Computed values

Within WC, CePdGa6 [P4/mmm] (remark: doubtful) is found to have a DOS within ~0.2 eV of E_F of 0.922 states/eV per atom and a spin polarisation in the vicinity of the Fermi level of 56.08 %.

monoclinic WMo3Se2Te6 [Cm, monoclinic] was studied in DFT (LDA), where its calculated energy band gap equals 0.7 eV.

TaVO5 [P21/m] was studied in DFT-PBE, where its V/N equals 13 Å3/atom. In experiments on TaVO5 (Pnma), the volume is 16.19 Å³/atom (diffraction).

monoclinic In4S3Se3 [P2/m, monoclinic] ((001) biaxial strain, ε = -1.5%) was studied in PBE+D3(BJ), where its strain energy per atom equals 4.284 meV atom⁻¹ and its average in-plane normal stress (+ tensile, − compressive) equals -1.942 GPa.

rhombohedral Sn2WSiO8 [R3m, rhombohedral] was studied in PET-MAD-S 1.6 (machine-learned potential), where its V/N equals 26 Å3/atom.

Within DFT-PBEsol, β-germanium telluride ((001) biaxial strain, ε = +3%) is found to have a V/N of 27 Å3/atom. In experiments on unstrained GeTe (Fm-3m), the volume is 27.16 Å³/atom (diffraction).

tetragonal GeBiSbSe4 [I-4m2, tetragonal] (P = 2 GPa) was studied in DFT (LDA), where its V/N equals 26 Å3/atom.

orthorhombic SiZr3O8 [Pmm2, orthorhombic] was studied in DFT-PBE, where its formation energy from the elements equals -3.0 eV/atom.

Within SevenNet-0 (machine-learned potential), tetragonal Ca2RhVO6 [P4/mmm, tetragonal] is found to have a V/N of 12 Å3/atom.

Within DFT (LDA), W3Al [Pm-3n] is found to have a V/N of 15 Å3/atom.

monoclinic CuZr [Cm, monoclinic] ((001) biaxial strain, ε = +0.75%) was studied in MACE-MPA-0 (machine-learned potential), where its strain energy per atom equals 0.643 meV atom⁻¹ and its average in-plane normal stress (+ tensile, − compressive) equals 0.763 GPa.

orthorhombic WCrGe2Si2 [Amm2, orthorhombic] ((100) biaxial strain, ε = -2%) was studied in DFT-r2SCAN, where its V/N equals 13 Å3/atom.

In3GaN3As [P3m1] (+2% biaxial strain in the (11-20) plane, other dimensions held) was studied in GFN1-xTB (tight binding) (remark: without LO-TO splitting), where its highest phonon wavenumber at q = 0 (without LO–TO splitting) equals 429 1/cm.

Within RPBE, SnO2 [P6222] is found to have a V/N of 24 Å3/atom. Measurements on SnO2 (P42/mnm) find a volume of 11.97 Å³/atom (diffraction).

zinc-blende ZnSe [F-43m, cubic] ((001) biaxial strain, ε = -4.5%) was studied in HSE06@PBE, where its calculated minimum direct band gap equals 2.132 eV. Experimentally, unstrained ZnSe (F-43m) has a band gap of 2.6 eV (0 K).

Within PET-OMat-S (machine-learned potential), Pt2Ge [P63/mmc] is found to have a formation energy from the elements of -0.2 eV/atom.

Within MACE-MPA-0 (machine-learned potential), PbCaNb2O6 [P4/mmm] is found to have a V/N of 13 Å3/atom.

Within DFT-PBE, monoclinic MnFeCoNi [P2/m, monoclinic] is found to have a net magnetization of 1.4 μB/atom. In experiments on MnFeCoNi (fcc, Fm-3m), the saturation moment per atom is 0.19 μB (as-cast, not at 0 K).

Within PET-OMat-S (machine-learned potential), orthorhombic Sc2InAl2N5 [Immm, orthorhombic] (remark: without LO-TO splitting) is found to have a highest phonon wavenumber at q = 0 (without LO–TO splitting) of 703 1/cm.

Within PET-OMAD-S (machine-learned potential), orthorhombic AlB3N4 [Imm2, orthorhombic] (remark: doubtful: it includes the strain energy of another functional's geometry) is found to have a formation energy from the elements of -0.9 eV/atom.

Bh-ordered CoPt (P = 8 GPa) was studied in DFT-PBEsol, where its length of lattice vector a equals 2.656 Å, its length of lattice vector c equals 4.156 Å, its ρ equals 16.61 g/cm^3, its mean NN distance equals 2.583 Å and its ⟨d⟩ from the Co site to its 12 NNs equals 2.619 Å. In the lab, CoPt (P4/mmm) at ambient pressure shows a density of 15.5 g/cm³.

rhombohedral cadmium sulfide [R-3m, rhombohedral] (lattice fixed to that of MnS) was studied in DFT-PBE, where its G_VRH equals 54.85 GPa, its Young's modulus (Voigt–Reuss–Hill average) equals 149.2 GPa, its elastic constant C11 equals 247.5 GPa, its elastic constant C12 equals 129.4 GPa, its elastic constant C13 equals 156.5 GPa and its elastic constant C33 equals 218.8 GPa. As measured, unstrained CdS (P63mc) has a Young's modulus of 45 GPa. As measured, unstrained CdS (hexagonal, P63mc) has a shear modulus of 15 GPa (polycrystal, 293 K).

Within DFT (LDA), hexagonal W3AlC2 [P63/mmc, hexagonal] is found to have a DOS within ~0.4 eV of E_F of 0.653 states/eV per atom.

Within B3LYP, hexagonal GaBNP [P-6m2, hexagonal] is found to have a calculated minimum direct band gap of 1.332 eV.

trigonal SrGeCO [P3m1, trigonal] was studied in DFT-PBEsol, where its V/N equals 16 Å3/atom.

ZrTiN2 [P-6m2] (-1.5% biaxial strain in the (0001) plane) was studied in DFT-r2SCAN, where its V/N equals 11 Å3/atom.

fcc copper was studied in EAM (force field), where its G_VRH equals 47.95 GPa, its Young's modulus (Voigt–Reuss–Hill average) equals 128.9 GPa, its elastic constant C11 equals 170.0 GPa, its elastic constant C12 equals 121.8 GPa and its elastic constant C44 equals 75.80 GPa. In the lab, it shows a shear modulus of 44 GPa (approximate value), a Young's modulus of 117 GPa (hard temper), a C11 of 168.4 GPa (single crystal, 300 K), a C12 of 121 GPa (single crystal, 300 K) and a C44 of 75.4 GPa (cubic, single crystal, 298 K).

Within DFT-PBE, Cd5SSe2Te2 [R3m] (-1% uniaxial strain along [0001]) (remark: doubtful: the gap is so narrow that the bands may be crossed or inverted) is found to have a calculated minimum direct band gap of 0.108 eV.

Within DFT-PBE, orthorhombic In2Al2AsSb3 [Pmm2, orthorhombic] ((100) biaxial strain, ε = -1.6%) is found to have a conduction-band effective mass of 0.06 m₀.

Within GW (G₀W₀@PBE), orthorhombic Ga2PAs [Pmn21, orthorhombic] is found to have a calculated minimum direct band gap of 1.679 eV. As measured, GaP0.5As0.5 (alloy, F-43m) has a smallest direct gap of 2.04 eV (polycrystal, 1e+17 carriers per cm³, 300 K, electroreflectance).

Within DFT-PBEsol, Au3Cu5Sn8 [Pm] (+3% uniaxial strain along [001]) is found to have a DOS within ~0.4 eV of E_F of 0.333 states/eV per atom, a strain energy per atom of 7.427 meV atom⁻¹ and a uniaxial normal stress (compression negative) of 3.709 GPa.

Within PET-OMAD-S (machine-learned potential), hexagonal MgZn [P63/mmc, hexagonal] is found to have a formation energy from the elements of -0.1 eV/atom. When MgZn (phase not stated) is measured, the formation enthalpy is -4 kcal/mol (298 K).